Calculated properties

According to r2SCAN+rVV10, ZnPdTi4 in P4/mmm has a volume of 15.8 Å3/atom.
At the HSE06 hybrid DFT level, LuSeO3Cl in Pnma shows a total magnetic moment per atom of 0.00 μB per atom.
At the r2SCAN+D4 level, 1T-silicon ditelluride shows a volume of 28.1 Å3/atom.
At the r2SCAN+rVV10 level, the (0001) surface of Nb2Cr2C3 in R-3m (no spin) shows a specific surface energy of 2.48 J/m².
According to r2SCAN meta-GGA, Ni6YGe4 in P-6m2 has a heat of formation of -0.47 eV atom⁻¹.
According to HSE06 hybrid DFT, lanthanum stannate pyrochlore has a calculated smallest direct gap of 4.48 eV, a theoretical density of 6.80 g cm⁻³ and an E_compound − E_competing phases of -112 meV atom⁻¹. When La2Sn2O7 (Fd-3m) is measured, the band gap is 4.3 eV (pyrochlore).
At the r2SCAN+rVV10 level, a (110)-oriented surface of byströmite (magnesium antimonate) shows a specific surface energy of 1.62 J/m².
At the r2SCAN meta-GGA level, AlKSe2(110) surface in I4/mcm shows a VBM depth below vacuum of 3.62 eV.
According to r2SCAN+rVV10, Cs2SnS3 in C2/m has a theoretical density of 3.73 g cm⁻³, an E_compound − E_competing phases of -28 meV atom⁻¹ and an atomization energy per atom of 3.54 eV atom⁻¹.
At the r2SCAN meta-GGA level, AlRh5Mn6 in Cmmm shows a maximum local magnetic moment of 3.75 Bohr magnetons, a magnetization of 0.00 T, an abs((N_↑ − N_↓)/(N_↑ + N_↓)) at EF of 0.00 % and an energetic preference for ferromagnetism over the lowest-lying alternative ordering of -128 meV per magnetic atom.
According to r2SCAN+rVV10, against HSE06's band edges, a H interstitial defect (H_i) in HfCu2Se3 in C2/m has a deepest defect level measured from the nearest band edge of 0.40 eV, a donor depth below Ec of 0.40 eV, an energy of the defect's acceptor level (E_VBM = 0) of 0.80 eV and a formation energy of H_i⁺ at the VBM of 1.08 eV.
At the r2SCAN meta-GGA level, V3BiSr2O11(001) surface in P-1 shows a non-dissociative H2 adsorption energy with the r2SCAN functional of -0.10 eV.
At the r2SCAN+rVV10 level, IrS4 in P21/m shows a volume of 20.4 Å3/atom.
At the r2SCAN meta-GGA level, the (210) surface of RbPd4S2 in P42/mnm shows a WF of 3.79 eV.
At the RPBE level, the (112) surface of CaZn2AlSi in I4mm shows an energy of carbon adsorption with the revised Perdew–Burke–Ernzerhof (RPBE) functional of 2.81 eV.
According to r2SCAN meta-GGA, MoVTi3(21-1) surface in P21/m has a WF of 4.45 eV.
At the r2SCAN meta-GGA level, a dilute F solute in Ti2NbC2 in C2/c shows an E_sol(F_C) of -3.23 eV, a solution energy of F on the C site at saturation of 1.59 eV and a ΔV per F-for-C substitution of 0.2 Å³.
At the r2SCAN meta-GGA level, WTe3O12 in P-1 shows a volume of 11.7 Å3/atom.
According to r2SCAN meta-GGA, spinel magnesium indium sulfide has a volume of 22.5 Å3/atom. When it is measured, the volume is 21.80 Å³/atom (diffraction).
According to r2SCAN meta-GGA, Ir3Ru4 in R-3m has a volume of 13.8 Å3/atom.
According to r2SCAN+U, sodium ferrite in Pna21 has a heat of formation of -1.80 eV atom⁻¹. Experiment gives it a formation enthalpy of -698.3 kJ/mol, or -1.809 eV/atom (orthorhombic, 298 K).
According to the study of a defect (r2SCAN, against HSE06's band edges), an Ir-for-Ge substitution (IrGe) in BeGeAsP in Cc has a mid-gap defect formation energy in the most favourable chemical-potential limit of 2.46 eV.
According to r2SCAN, against HSE06's band edges, Sb on Se's site in Zn3BeSe4 in P-43m has an energy of the defect's acceptor level (E_VBM = 0) of 1.30 eV and a deepest defect level measured from the nearest band edge of 1.30 eV.
At the r2SCAN meta-GGA level, the (20-1) surface of BaGa2As2 in P21/c shows a specific surface energy of 0.60 J/m².